[r2SCAN] ordered Sr0.5Ca0.5CrO4 (100) surface (I-4m2, #119), 7.4 Å film: conduction band minimum below the vacuum level = 4.68 eV
[SevenNet-0 (machine-learned potential)] Co-Mn-Al-Ga compound Co8MnAl3Ga4 (Pm-3m, #221): formation energy = -0.39 eV/atom
[HSE06] Au1 O1 Sc1 Se1 (P2_1, #4), neutral Sc monovacancy (site 2 of 2), 32-atom cell, from the pure elements (remark: doubtful: it includes the strain energy of another functional's geometry): E_form = 7.40 eV
[HSEsol] manganese cobalt oxide (Mn2CoO6) (C2/m, #12) (remark: not the ground state): calculated band-gap energy = 2.44 eV
[HSE06+D3] ordered W0.5Mo0.5S2 (Cm, #8), nanosheet, 1 layer: calculated band-gap energy = 2.32 eV [measured: W0.5Mo0.5S2 (alloy, P63/mmc): band gap = 2.2 eV (1 layer, 300 K, scanning tunnelling spectroscopy)]
[PBEsol] yttrium scandium indium nitride (Y3Sc2In3N8) (Cm, #8), Zr atom occupying a Sc lattice site (site 2 of 2), 1 in 4: ΔE_sub = 0.03 eV
[SOGGA] Np1 O1 Se1 (100) surface (P4/nmm, #129), 5.7 Å film (remark: doubtful): D(E) averaged from about 0.2 eV below to about 0.2 eV above E_F = 2.250 states/eV per atom, near-E_F spin polarization = 100 %
[r2SCAN] omega-WB2, S atom occupying a B lattice site (site 3 of 3), 1 in 32: D(E) averaged from about 0.4 eV below to about 0.4 eV above E_F = 0.254 states/eV per atom
[r2SCAN] ordered Ga0.875Al0.125As (Cmm2, #35), Ge atom occupying an As lattice site (site 1 of 4), 1 in 16: lattice parameter a = 7.989 Å, lattice parameter b = 16.05 Å, lattice parameter c = 5.682 Å, mean dopant–neighbour distance over the 4 closest atoms = 2.420 Å, relative change in mean atomic volume = 0.087 %
[r2SCAN] BaMgCu (P4/nmm), (100) surface, 10.8 Å film: D(E) averaged from about 0.2 eV below to about 0.2 eV above E_F = 0.779 states/eV per atom
[r2SCAN+SOC] La2Ag3Cu2 (C2/m), Pb substituting for Ag (11-fold site), 1 in 12 (remark: doubtful: it includes the strain energy of another functional's geometry): ΔE_sub = -0.32 eV
[PET-MAD-S 1.6 (machine-learned potential)] Ba2Al7Ge (P-4m2), Sn substituting for Al (site 3 of 5), 1 in 28: ΔE_sub = -0.19 eV
[r2SCAN] titanium manganese sulfide (TiMn2S6), neutral S monovacancy (next to 3 Mn) in a sheet, 27-atom cell: separation of the outermost nuclei along the surface normal = 2.894 Å, average displacement of first-nearest-neighbor atoms away from the defect site = 0.168 Å, maximum displacement of a host atom from its unrelaxed position = 0.169 Å
[SCAN+rVV10] ordered AuIn0.5Al1.5 (P-4m2, #115), neutral antisite Au on the In sublattice, 24-atom cell: D(E) averaged from about 0.4 eV below to about 0.4 eV above E_F = 0.308 states/eV per atom
[PBEsol] cesium silver phosphide (Cs3Ag3P2) (R-3m, #166): calculated maximum gap around the Fermi energy = 1.426 eV, calculated E_LUMO − E_HOMO = 1.426 eV
[r2SCAN] InGeO3 (P-31m), (10-10) surface, 13.9 Å film: conduction band minimum below the vacuum level = 4.08 eV
[r2SCAN] Ti-Nb-Sn compound Ti2NbSn (Ama2, #40): D(E) averaged from about 0.2 eV below to about 0.2 eV above E_F = 1.463 states/eV per atom
[PBEsol] hafnium titanium molybdenum silicide (Hf4TiMoSi4) (P4/m, #83): D(E) averaged from about 0.4 eV below to about 0.4 eV above E_F = 0.518 states/eV per atom, energy relative to the composition-weighted average of Hf5MoSi4 and Ti5MoSi4 in their P4/m forms = -12.77 meV atom⁻¹
[vdW-DF2] titanium tungsten carbide (Ti4W4C5) (R3m, #160), P atom occupying a C lattice site (site 2 of 3), 1 in 10: ΔE_sub = 2.05 eV
[r2SCAN+D3(BJ)] hafnium tantalum selenide (Hf2TaSe6) (C2/m, #12): mean atomic volume = 24.5 Å³/atom
[r2SCAN+D3(BJ)-ATM] magnesium indium nitride (Mg2InN) (R-3m, #166), (11-20) surface plane, 4.8 Å film: D(E) averaged from about 0.2 eV below to about 0.2 eV above E_F = 0.297 states/eV per atom
[PBEsol] Ti-Ir-Al compound Ti6Ir7Al16 (Fm-3m, #225), Au atom occupying an Ir lattice site (site 1 of 2), 1 in 7: ΔE_sub = 0.72 eV
[r2SCAN+rVV10] Mo-Ru-Ni compound MoRu2Ni (Imm2, #44), (100) surface plane, 8.1 Å film (remark: doubtful: it includes the strain energy of another functional's geometry): surface energy per unit area = 3.21 J m⁻²
[rev-vdW-DF2] H1 Hg1 I1 (P1, #1), nanosheet, 1 layer: formation energy = -0.25 eV/atom
[MACE-MPA-0 (machine-learned potential)] MgBeSi2P4 (I-4), Pb substituting for Si (site 2 of 2), 1 in 10: ΔE_sub = 1.50 eV
[r2SCAN+D3(BJ)-ATM+SOC] Nb-W-Mo compound NbW3Mo8 (Cmmm, #65), vanadium atom occupying a Mo lattice site (next to 6 Mo and 2 Nb), 4.17% V (remark: doubtful): D(E) averaged from about 0.4 eV below to about 0.4 eV above E_F = 0.471 states/eV per atom
[PBEsol] C1 Ge2 Mn2 Zr2 (100) surface (I4/mmm, #139), 7.6 Å film: magnetization M = 0.40 μ_B/atom
[HSE06] tungsten boride (W2B) (I4/mcm, #140), Bi atom occupying a W lattice site, 1 in 16: D(E) averaged from about 0.4 eV below to about 0.4 eV above E_F = 0.396 states/eV per atom
[r2SCAN] Ge4 Mo1 Nb1 Si8 W4 (Amm2, #38): D(E) averaged from about 0.4 eV below to about 0.4 eV above E_F = 0.218 states/eV per atom, energy relative to the composition-weighted average of W2MoGe2Si4 and W2NbGe2Si4 in their Fmm2 forms = 1.778 meV atom⁻¹
[r2SCAN] Hf3TaNi2 (Fmm2), (110) surface, 8.8 Å film: WF = 3.93 eV
[r2SCAN+SOC] LaPd2Ge (Pnma), Cd substituting for Pd, 1 in 16 (remark: doubtful: it includes the strain energy of another functional's geometry): ΔE_sub = 1.35 eV
[PBEsol] Ca-Ag-In compound CaAg2In, (10-10)-oriented film, about 8 Å thick (on the ordered crystal's own axes), with Cd for the outermost Ag: calculated band-gap energy = 0.00 eV